Simulation summary

We ran r2SCAN+rVV10 on monoclinic Hf2SnGeO8 (No. 3) (remark: doubtful: it includes the strain energy of another functional's geometry) and found that its E_mix (ref. SnGe3O8 and SnHf3O8, both P2) is 17.05 meV/atom.

When the (1 0 0) facet of orthorhombic MoTa (No. 65) (6.4 Å thin film) is calculated with PET-OMAD-S (machine-learned potential), the surface energy is 3.40 J/m2.

When a (100) film of Ta2Ga3 (about 10 Å thick ({310} on the underlying cubic axes), with In for the outermost Ga) is calculated with DFT (PBEsol), the work function Φ is 4.16 eV.

We ran DFT (PBEsol) on the (1 1 0) facet of chalcopyrite GaCuSe2 (7.9 Å thin film) and found that its mean distance to the closest neighbouring atom is 2.354 Å, its slab thickness d between the centres of the outermost atoms is 6.646 Å and its shortest interatomic contact is 2.305 Å.

We ran DFT (PBE) on the (0 1 0) facet of orthorhombic Ga2InP3 (No. 44) (11.8 Å thin film) and found that its EA is 4.38 eV.

When the Hf_{Ti} defect (site 1 of 2) in orthorhombic MoTaTi2Se8 (No. 25) (1 out of 4) is calculated with rev-vdW-DF2, the unit-cell parameter a is 3.450 Å, the lattice parameter b is 12.75 Å, the unit cell dimension c is 5.983 Å, the avg. dopant–NN distance (6 neighbors) is 2.638 Å and the change in average atomic volume is 1.615 %.

When the (11-20) facet of rhombohedral Zn4MgTe5 (No. 160) (8.8 Å thin film) is calculated with DFT (PBE), the ionisation energy is 5.34 eV.

We ran DFT-LDA on monoclinic BiSbBr6 (No. 5) (remark: doubtful: it includes the strain energy of another functional's geometry) and found that its E_mix (ref. BiBr3 and SbBr3, both C2/m) is 0.289 meV/atom.

We ran PBE+D3(BJ) on a 2D sheet of monoclinic VHfS4 (No. 10) (1-layer) and found that its mean distance to the closest neighbouring atom is 2.418 Å, its vertical height h between the lowest and highest atoms is 2.978 Å, its unit-cell parameter a is 3.415 Å and its lattice parameter b is 5.929 Å.

We ran r2SCAN+SOC on the (100) surface of PbSn4 (I-4m2) (4.7 Å film) and found that its work function Φ is 4.20 eV.

When α-PbO2-type SnO2 is calculated with DFT (PBEsol), the heat of formation is -1.76 eV atom⁻¹. In experiments on SnO2 (tetragonal, P42/mnm), the formation enthalpy is -580.7 kJ/mol, or -2.006 eV/atom (298 K).

When the (10-10) facet of w-BN (4.4 Å thin film) is calculated with DFT (PBEsol), the surface energy is 0.26 J/m2.

When trigonal WNbSSe3 (No. 156) is calculated with rVV10, the density of states within about 0.4 eV of the Fermi energy is 0.395 states/eV per atom.

We ran DFT (PBEsol) on the neutral V_{O} defect (3-fold site) in monoclinic Ag2CO3 (No. 11) (36 atoms per supercell) and found that its average nearest-neighbor outward relaxation at the defect site is -0.302 Å and its maximum host-atom displacement Δr_max is 0.418 Å.

When the (101) surface of stishovite (SiO2) (P42/mnm) (11.3 Å film) is calculated with HSE06@PBE, the calculated E_g^dir is 5.771 eV. In experiments on bulk SiO2 (P42/mnm), the optical gap is 8.75 eV (single crystal, 290 K, optical absorption threshold).

When the (11-20) surface of wurtzite SiGe (P63mc) (5.9 Å film, hydrogen-capped) is calculated with DFT (PBEsol), the ionisation energy is 5.08 eV.

When a neutral W vacancy (next to 6 S) in W2S3Se (P3m1) (24-atom cell, from the pure elements) is calculated with rev-vdW-DF2, the defect formation enthalpy ΔH_f is 6.15 eV.

When rhombohedral AlGa2ScO6 (No. 146) is calculated with DFT (PBEsol), the heat of formation is -2.64 eV atom⁻¹.

When orthorhombic VTi2ZrSi4 (No. 47) is calculated with DFT (PBE), the volume per atom is 15.1 Å^3/atom.

We ran PET-OMat-S+D3(BJ) (machine-learned potential) on monoclinic MoWS3Te (No. 6) and found that its Hill-averaged shear modulus G_H is 35.08 GPa, its Young's modulus (Voigt–Reuss–Hill average) is 86.96 GPa and its polycrystalline Poisson's ratio ν (Hill average) is 0.239.

We ran DFT (PBEsol) on a neutral Ti vacancy in TiGeO4 (Cmmm) (24-atom cell) (remark: doubtful: the moment doesn't fit the electron count, so bands are partly filled on this k-mesh) and found that its calculated widest gap in the density of states around E_F is 2.209 eV and its calculated E_gap (HOMO-LUMO) is 0.000 eV.

We ran PBE+D3(BJ) on N substituting for S (site 2 of 4) in SnPtS4 (P3m1) (25% N) (remark: doubtful) and found that its net μ_spin per cell is 0.471 Bohr magnetons and its maximum atom-resolved spin moment is 0.169 Bohr magnetons.

When the (11-20) facet of hexagonal NbS (No. 187) (6.5 Å thin film) is calculated with MS2, the density of states within about 0.2 eV of the Fermi energy is 0.586 states/eV per atom.

We ran HSE06 hybrid DFT on PrSbTe (P4/nmm) and found that its calculated E_g is 0.00 eV.